{"compound": "Ta4CN", "space_group": "P312", "method": "PET-MAD-S 1.6 (machine-learned potential)", "average volume per atom [A^3/atom]": 13.6}
{"compound": "PdNi3Ge2Si2", "space_group": "Pm, No. 6", "method": "PBE+rVV10L", "average volume per atom [A^3/atom]": 13.6}
{"compound": "LiRhAl2", "space_group": "Fm-3m", "method": "rSCAN", "average volume per atom [A^3/atom]": 13.5, "measured": "volume = 13.35 Å³/atom (diffraction)"}
{"compound": "CdIn2HfO6", "space_group": "P-6m2, No. 187", "method": "r2SCAN", "average volume per atom [A^3/atom]": 13.8}
{"compound": "orthorhombic TiNiSi", "space_group": "Pnma", "method": "CHGNet 0.3.0 (machine-learned potential)", "average volume per atom [A^3/atom]": 13.3, "measured": "volume = 13.19 Å³/atom (diffraction)"}
{"compound": "ordered Al1.5Ga0.5S3", "space_group": "R3, No. 146", "system": "+1.5% uniaxial deformation along [0001]", "method": "MACE-MPA-0 (machine-learned potential)", "average volume per atom [A^3/atom]": 18.1}
{"compound": "SnMoSe4", "space_group": "P3m1", "method": "vdW-DF-C09", "average volume per atom [A^3/atom]": 22.9}
{"compound": "rock salt VC", "method": "rVV10", "average volume per atom [A^3/atom]": 9.2, "measured": "volume = 9.14 Å³/atom (diffraction)"}
{"compound": "trigonal Te", "space_group": "P3121", "method": "PBE+D3(BJ)+SOC", "average volume per atom [A^3/atom]": 32.7, "measured": "volume = 33.94 Å³/atom (diffraction)"}
{"compound": "SrN2", "space_group": "I4/mmm", "method": "PBE", "average volume per atom [A^3/atom]": 15.6}
{"compound": "ordered Sc0.5In0.25Ga0.25N", "space_group": "Pmm2, No. 25", "method": "PET-OMAD-S (machine-learned potential)", "average volume per atom [A^3/atom]": 11.1}
{"compound": "ordered In0.5Ga0.5Se0.25Te0.75", "space_group": "Fmm2, No. 42", "system": "ε_biax = -0.75% in the (001) plane", "method": "LDA", "average volume per atom [A^3/atom]": 26.2}
{"compound": "full-Heusler MnFe2Si", "method": "PBEsol", "average volume per atom [A^3/atom]": 10.5, "measured": "volume = 10.92 Å³/atom (diffraction)"}
{"compound": "NaNi4Sb12", "space_group": "Im-3, No. 204", "method": "PBEsol", "average volume per atom [A^3/atom]": 22.6}
{"compound": "Hf2TiNbN4", "space_group": "Cmmm, No. 65", "system": "ε_biax = -0.5% in the (001) plane", "method": "PBEsol", "average volume per atom [A^3/atom]": 10.6}
{"compound": "Cr2MoO9", "space_group": "Cmmm, No. 65", "method": "PBE", "average volume per atom [A^3/atom]": 13.8}
{"compound": "ordered In0.5Ga0.5P", "space_group": "Pmn21, No. 31", "method": "GFN1-xTB (tight binding)", "average volume per atom [A^3/atom]": 24.0}
{"compound": "ordered In0.5Ga1.5BN3", "space_group": "P3m1, No. 156", "method": "PBEsol", "average volume per atom [A^3/atom]": 10.1}
{"compound": "LuYAl2O6", "space_group": "R32, No. 155", "method": "PBE", "average volume per atom [A^3/atom]": 10.3}
{"compound": "rock salt TaC", "system": "P = 7.5 GPa", "method": "PBE", "average volume per atom [A^3/atom]": 11.0, "measured": "TaC (Fm-3m) at ambient pressure: volume = 11.04 Å³/atom (diffraction)"}
{"compound": "ordered NaTa0.5Nb0.5O3", "space_group": "R3, No. 146", "method": "SevenNet-l3i5 (machine-learned potential)", "average volume per atom [A^3/atom]": 13.4}
{"compound": "AuGe2", "space_group": "Fm-3m", "method": "PBE", "average volume per atom [A^3/atom]": 20.9}
{"compound": "Ba2TiPbO6", "space_group": "Fm-3m, No. 225", "system": "ε_biax = -3.6% in the (001) plane", "method": "PBEsol", "average volume per atom [A^3/atom]": 13.4}
{"compound": "TiWC", "space_group": "P3m1, No. 156", "system": "ε_biax = +2% in the (10-10) plane", "method": "PBEsol", "average volume per atom [A^3/atom]": 12.6}
{"compound": "AlB3N3As", "space_group": "Pmm2, No. 25", "method": "PBE+D3(BJ)", "average volume per atom [A^3/atom]": 11.7}
{"compound": "ordered AuGa0.5Al1.5", "space_group": "Pmmm, No. 47", "system": "P = 3 GPa", "method": "revPBE", "average volume per atom [A^3/atom]": 19.1}
{"compound": "NiClI", "space_group": "R3m, No. 160", "system": "P = 2 GPa", "method": "PBE+D3(BJ)", "average volume per atom [A^3/atom]": 22.3}
{"compound": "Mn3SnN", "space_group": "R-3m", "system": "+0.8% biaxial strain in the (0001) plane", "method": "MACE-MPA-0 (machine-learned potential)", "average volume per atom [A^3/atom]": 12.6}
{"compound": "ordered InTe0.25Se0.5S0.25", "space_group": "P3m1, No. 156", "method": "PBE+D3", "average volume per atom [A^3/atom]": 30.9}
{"compound": "Sr4Nb2O9", "space_group": "P-3m1, No. 164", "method": "SevenNet-l3i5 (machine-learned potential)", "average volume per atom [A^3/atom]": 16.0}
{"compound": "RuSn2", "space_group": "I4/mcm, No. 140", "system": "P = 10 GPa", "method": "PBEsol", "average volume per atom [A^3/atom]": 18.1, "measured": "RuSn2 (I4/mcm) at ambient pressure: volume = 19.37 Å³/atom (diffraction)"}
{"compound": "BP", "space_group": "P-6m2", "method": "GFN1-xTB (tight binding)", "average volume per atom [A^3/atom]": 11.0, "measured": "BP (F-43m): volume = 11.68 Å³/atom (diffraction)"}